Simulation summary

We ran r2SCAN on NiCo2Mo3Si3 in P3m1, #156 (+1% uniaxial strain along [1-100]) and found that its mean atomic volume is 14.2 Å³ per atom. We ran B3LYP on Cs2HfClBr5 in I4mm and found that its computed VBM–CBM gap is 4.80 eV. When Al5Rh2Ti in P2/m, #10 is calculated with HSE06, the computed VBM–CBM gap is 0.00 eV. When SiH8 in I-4m2, #119 (at 2 GPa) is calculated with evGW@r2SCAN, the computed VBM–CBM gap is 11.49 eV. We ran PBEsol on MoGd2O6 in I-42m, #121 (at 16 GPa) and found that its length of lattice vector a is 3.930 Å, its cell length c is 15.28 Å, its density is 7.128 g/cm^3, its mean distance to the closest neighbouring atom is 1.957 Å, its min. Mo–1NN distance is 1.748 Å and its longest center-to-vertex distance in the Mo coordination polyhedron is 1.748 Å. When vanadium dioxide(R) is calculated with revTPSS, the net magnetization is 0.33 μB/atom. We ran PET-OMat-S (machine-learned potential) on Fe6NO in R-3, #148 and found that its bulk modulus is 75 GPa. When MnMg2PN4 in Fmm2, #42 is calculated with MACE-MPA-0 (machine-learned potential), the arithmetic mean of the Voigt and Reuss shear moduli is 73.41 GPa, the Hill-averaged Young's modulus is 190.5 GPa, the frequency of the highest optical mode at Γ in the computed cell is 795.1 cm⁻¹, the ν (Hill average) is 0.298, the longitudinal acoustic velocity (polycrystalline average) is 8.574 km s⁻¹ and the speed of sound (shear waves, polycrystal) is 4.602 km s⁻¹. When Cd3Ti9CN2 in P-3m1, #164 is calculated with SevenNet-0 (machine-learned potential), the enthalpy of formation is -0.71 eV per atom. When CoCuSe2 in P-4m2, #115 is calculated with optB88-vdW (remark: not the ground state), the net magnetization is 0.55 μB/atom. We ran LAK on ordered Hg0.4Cd0.6S0.8Te0.2 in R3m, #160 (remark: doubtful: it includes the strain energy of another functional's geometry) and found that its enthalpy of formation is -0.54 eV per atom. When Co2TiZr2Si3 in Cmc21, #36 is calculated with vdW-DF-C09, the electronic DOS in a window of about ±0.4 eV centered on the Fermi energy is 0.784 states/eV per atom. When CuIr6Fe in P4/mmm, #123 is calculated with PBEsol (remark: without LO-TO splitting), the highest-frequency Γ mode without LO–TO splitting is 225 cm⁻¹. When Mg2PbCl6 in P-31m (+1.5% biaxial strain in the (0001) plane) is calculated with LDA (remark: doubtful), the reciprocal of the direction-averaged inverse hole effective mass is 1.229 m_e. When AlNaSSe in R3m, #160 is calculated with PBEsol, the enthalpy of formation is -1.10 eV per atom. When tetragonal diplatinum silicide (+3.6% biaxial strain in the (100) plane) is calculated with SCAN+rVV10, the mean atomic volume is 15.3 Å³ per atom. In experiments on unstrained Pt2Si (I4/mmm), the volume is 15.49 Å³/atom (diffraction). We ran PBEsol on Bi5Ta3In in P6/mmm, #191 (remark: doubtful) and found that its electronic DOS in a window of about ±0.2 eV centered on the Fermi energy is 0.535 states/eV per atom. When Al5Cu2NiIr2 in Cm, #8 (+3% biaxial strain in the (010) plane) is calculated with HSE06, the electronic DOS in a window of about ±0.2 eV centered on the Fermi energy is 0.285 states/eV per atom. We ran r2SCAN+rVV10 on C2H6Br5SeTa in Cmc21 (-0.8% biaxial strain in the (100) plane) (remark: doubtful) and found that its electron band mass is 3.52 m_e. We ran HSE06 on MgPd6Ga in P4/mmm (remark: without LO-TO splitting) and found that its highest-frequency Γ mode without LO–TO splitting is 248 cm⁻¹. We ran SCAN on KPH in P1, #1 and found that its computed minimum direct band gap is 2.297 eV. We ran PET-MAD-S 1.6+D3(BJ) (machine-learned potential) on WSSe in Pm (+2.25% uniaxial strain along [001]) and found that its mean atomic volume is 19.8 Å³ per atom. When Fe4LaCaGe4 in P4/mmm, #123 is calculated with MACE-MPA-0 (machine-learned potential) (remark: doubtful: it relaxed to a cell whose proportions differ from the given one's by over 8%), the bulk modulus is 74 GPa. We ran EAM (force field) on Pd8W in I4/mmm, #139 (remark: without LO-TO splitting) and found that its highest-frequency Γ mode without LO–TO splitting is 181 cm⁻¹. We ran HSE06 on Zr5C4O in Immm, #71 and found that its electronic DOS in a window of about ±0.2 eV centered on the Fermi energy is 0.162 states/eV per atom. When D022 NbPd3 in I4/mmm (at 2 GPa) is calculated with AM05, the electronic DOS in a window of about ±0.2 eV centered on the Fermi energy is 0.458 states/eV per atom and the average Fermi velocity is 4.633 10⁵ m/s. When bismuth sulfide in P21/m, #11 is calculated with r2SCAN+D4, the reciprocal of the direction-averaged inverse hole effective mass is 0.708 m_e and the median ħω of optical transitions is 3.631 eV. We ran LDA on Cd2SeTe in P4/nmm (remark: doubtful: it includes the strain energy of another functional's geometry) and found that its enthalpy of formation is -0.31 eV per atom. We ran r2SCAN+rVV10 on SnNi5S2 in I4/mmm, #139 and found that its density is 6.947 g/cm^3, its mean distance to the closest neighbouring atom is 2.280 Å, its length of lattice vector a is 3.640 Å, its cell length c is 17.18 Å and its average distance from the Sn site to its 12 nearest neighbors is 2.606 Å. When Cd6S4SeTe in P3m1 is calculated with rSCAN, the computed VBM–CBM gap is 0.26 eV. When scheelite-type barium molybdate in I41/a, #88 (-1.5% biaxial strain in the (001) plane) is calculated with B3PW91, the computed minimum direct band gap is 6.048 eV. Experiment gives unstrained BaMoO4 (scheelite, I41/a) an optical gap of 4.5 eV (powder, ball-milled 5 h at 500 rpm, crystallite size 24 nm, UV-Vis absorption). We ran r2SCAN on ordered Cu2Cd0.5Hg0.5SnTe4 in Amm2, #38 and found that its mean atomic volume is 30.3 Å³ per atom.